| compound | symmetry | case | theory | remark | result | measured |
|---|---|---|---|---|---|---|
| CuInGa4S8 | P-42m, tetragonal | - | r²SCAN | - | mean electron mass 0.23 electron masses | - |
| CaIn3Zn | I4mm, tetragonal | - | r²SCAN | - | resistivity at 300 K 12.8 μΩ cm | - |
| CdYZn4 | P6/mmm, hexagonal | lattice parameters set to MgYZn4 values | r²SCAN | - | resistivity times mean free path, ρλ (along c) 13.34 10⁻¹⁶ Ω m² | - |
| Rb4SSe | P4/mmm | +0.5% biaxial strain in the (001) plane | r²SCAN | - | strain normal to the (001) plane -0.377 % | - |
| beta′-MoO3 | - | - | GGA-PBEsol | - | lattice constant a 7.255 Å; lattice constant b 7.648 Å; lattice constant c 10.67 Å; density 4.386 g/cm³; mean distance to the nearest neighbour 1.770 Å; β of the conventional cell 132.6 ° | a = 7.425 Å (neutron powder diffraction, on the paper's own axes); MoO3 (Pnma): density = 4.696 g/cm³ (299 K) |
| SnGe5 | P3m1 | at 1.5 GPa | LDA | - | lowest optical phonon at the zone centre (negative if imaginary) 47.57 cm⁻¹ | - |
| CaZnOS | P63mc, hexagonal | - | GGA-PBEsol | - | energy of formation -1.92 eV per atom | - |
| RuS2 | Pnnm, orthorhombic | - | PET-MAD-S 1.6 (machine-learned potential) | - | volume 15.4 Å³ per atom | RuS2 (Pa-3): volume = 14.72 Å³/atom (diffraction) |
| MgSnO3 | R32, rhombohedral | - | GGA-PBEsol | - | energy of formation -2.15 eV per atom | - |
| PtPdIn | C2/m, monoclinic | - | PET-OMat-S (machine-learned potential) | - | volume 17.1 Å³ per atom | - |
| Cu5Bi | C2/m, monoclinic | - | PET-MAD-S 1.6 (machine-learned potential) | - | volume 14.4 Å³ per atom | - |
| Co4Ni2AlIn5 | I4/mmm, tetragonal | - | MACE-MPA-0 (machine-learned potential) | - | volume 14.8 Å³ per atom | - |
| Ag2LiInBr2Cl4 | P1, triclinic | lattice parameters set to Na2LiInBr2Cl4 values | HSE | - | theoretical band gap 3.04 eV | - |
| WAl3 | P4/mmm, tetragonal | - | OFR2 | doubtful | density of states within about 0.2 eV of the Fermi level 0.468 states/eV per atom; mean Fermi velocity 6.043 10⁵ m/s | - |
| SnGe2Si5 | Pmm2 | - | GGA-PBEsol | - | volume 22.2 Å³ per atom | - |
| RbScSe2 | R-3m, rhombohedral | - | r²SCAN | - | lattice constant a 4.020 Å; lattice constant c 23.65 Å; density 4.339 g/cm³; mean distance to the nearest neighbour 2.909 Å; mean distance from Se to its 3 nearest neighbours 2.748 Å | - |
| Pb2SnCl6 | R-3m | - | r²SCAN+rVV10 | - | theoretical smallest direct gap 3.078 eV | - |
| Rb2NaInI2Cl2 | P2/m, monoclinic | - | r²SCAN+SOC | - | mean electron mass 0.67 electron masses | - |
| Ga4AsPSb2 | I-4, tetragonal | +1.5% strain applied along the [100] axis | HSE | - | lattice constant c 11.60 Å; density 5.184 g/cm³; mean distance to the nearest neighbour 2.470 Å; shortest distance from Ga to its first shell of neighbours 2.398 Å; longest distance from Ga to its first shell of neighbours 2.654 Å; mean transverse strain -0.433 % | - |
| MgZnSc4O8 | R3m, rhombohedral | lattice parameters set to MgZnGa4O8 values | DD-r²SCANH | - | theoretical band gap 6.84 eV | - |
| CaScAu2Ga2 | P-3m1, trigonal | lattice parameters set to SrScAu2Ga2 values | HSE | - | theoretical band gap 0.00 eV | - |
| Mg2TiGeO6 | C2/m | - | r²SCAN | - | mean distance from the Ti site to its 6 nearest neighbours 1.963 Å | - |
| K3BiTe4 | I-43m, cubic | - | r²SCAN | - | lowest optical phonon at the zone centre (negative if imaginary) 31.67 cm⁻¹ | - |
| half-Heusler MgCuSb | - | - | LDA | - | volume 18.8 Å³ per atom | volume = 19.55 Å³/atom (diffraction) |